DFT (PBE) gives CsCl-type PdIn ((001)-plane biaxial strain: +3%, cell clamped out of plane) (remark: without LO-TO splitting) a highest optical phonon frequency at Γ of 110 cm⁻¹.
PBE+D3(BJ) gives InGaBiI (indium gallium bismuth iodide) (No. 186) a cell volume per atom of 35.9 Å3/atom.
DFT-LDA gives Zr4Bi5P3 (Pm) an E_form of -0.55 eV atom⁻¹.
SevenNet-l3i5 (machine-learned potential) predicts that La2ZnTi3O10 (I-4m2) (+0.5% biaxial strain in the (001) plane) has a cell volume per atom of 12.7 Å3/atom.
DFT (r2SCAN) gives WReS3Se (P3m1) a net magnetization of 0.13 μB per atom.
GFN1-xTB (tight binding) gives GeSi5 (C2/m) a cell volume per atom of 22.4 Å3/atom.
rVV10 gives PdPtSe4O10 (No. 2) ([001] axis strained uniaxially by +1.6%) a d_max from Pd to its first coordination shell of 2.065 angstrom and an avg. transverse strain εT of -0.450 %.
hybrid DFT (HSE06) predicts that a 2D form of GeSb2SeTe3 (uniaxial Δa/a0 = +0.5%, with a the shortest lattice vector) (remark: doubtful) has a CBM depth below vacuum of 4.70 eV.
r2SCAN+rVV10 predicts that SnGe2Sb2S6 (No. 160) (remark: doubtful: the average over energy may be far from the value at the Fermi level itself, and can even change the other way) has a density of states within about 0.4 eV of the Fermi energy of 0.140 states/eV per atom.
MACE-MPA-0+D3(BJ) (machine-learned potential) predicts that ordered In0.5Ga0.5Se (No. 187) has an E_form of -0.53 eV atom⁻¹.
LAK predicts that C11b tungsten disilicide ((001) plane strained biaxially by -1.2%) has a density of states within about 0.2 eV of the Fermi energy of 0.064 states/eV per atom, an elastic strain energy of 6.725 meV/atom and a mean in-plane stress (negative in compression) of -6.766 GPa.
DFT (PBEsol) predicts that CuCNSe (No. 160) has a single-crystal elastic constant C13 of 31.95 GPa, a single-crystal elastic constant C33 of 188.1 GPa, a single-crystal elastic constant C44 of 8.45 GPa, a Hill-averaged Poisson ratio of 0.358, a longitudinal sound speed in the polycrystalline material of 4.310 km s⁻¹ and a polycrystalline shear wave velocity of 2.025 km s⁻¹.
GFN1-xTB (tight binding) predicts that Ge5Sn3 (P3m1) (-3.6% uniaxial strain along [0001]) has a cell volume per atom of 26.9 Å3/atom.
SCAN predicts that orthorhombic lanthanum lutetium oxide ([001] axis strained uniaxially by +2%) has an elastic strain energy of 3.771 meV/atom and a uniaxial stress σ (positive in tension) of 4.189 GPa.
DFT (PBE) gives a 2D form of AuHO2 (uniaxial Δa/a0 = -1.5%, with a the shortest lattice vector) an elastic strain energy of 2.129 meV/atom and a uniaxial stress as force per unit width (positive for tension) of -1.261 N/m.
DFT (r2SCAN) gives intermetallic BaPd5 (No. 191) a density of states within about 0.2 eV of the Fermi energy of 0.900 states/eV per atom.
PW91 gives MgY2SnS6 (magnesium yttrium tin sulfide) (No. 187) (remark: doubtful: it includes the strain energy of another functional's geometry) an E_form of -1.31 eV atom⁻¹.
PET-OMat-S (machine-learned potential) predicts that Fe3PtNi (P4mm) (+1.6% uniaxial strain along [001]) has a cell volume per atom of 12.6 Å3/atom.
GFN1-xTB (tight binding) gives 8H-SiC (P63mc) a computed Eg^dir of 2.860 eV. In experiments on SiC (cubic, F-43m), the smallest direct gap is 6.0 eV (300 K).
DFT (PBEsol) gives α-cristobalite silicon dioxide ([001] axis strained uniaxially by -1%) a unit-cell parameter a of 5.039 angstrom, a length of lattice vector c of 6.967 angstrom, a calculated density of 2.256 g cm⁻³, a mean nearest-neighbour distance of 1.620 angstrom, a shortest bond length from O to its first coordination sphere of 1.620 angstrom and a d_max from O to its first coordination shell of 1.620 angstrom. When unstrained SiO2 (cristobalite, P41212) is measured, the density is 2.26 g/cm³ (X-ray density, phase in fly ash sintered at 1200 C, X-ray diffraction). When unstrained SiO2 (α-cristobalite, P41212) is measured, a = 4.971, c = 6.928 Å.
r2SCAN+D3(BJ) predicts that zinc-blende GaN (F-43m) has an electron effective mass m* of 0.17 m_e. As measured, it has an electron mass of 0.15 m_e (zincblende).
MS2 gives a 2D form of germanium monoselenide (GeSe) (both in-plane lattice constants changed by -0.8%) an elastic strain energy of 1.233 meV/atom and an average in-plane stress (tensile positive) of -0.491 N/m.
SevenNet-l3i5 (machine-learned potential) gives tantalum mononitride (TaN) (No. 194) a cell volume per atom of 10.8 Å3/atom. When TaN (P63/mmc) is measured, the volume is 9.89 Å³/atom (diffraction).
PET-OMAD-S+D3(BJ) (machine-learned potential) gives Ga3Se2S (Cm) a minimum optical phonon frequency ω_min at the Γ point (imaginary modes negative) of 53.68 cm⁻¹.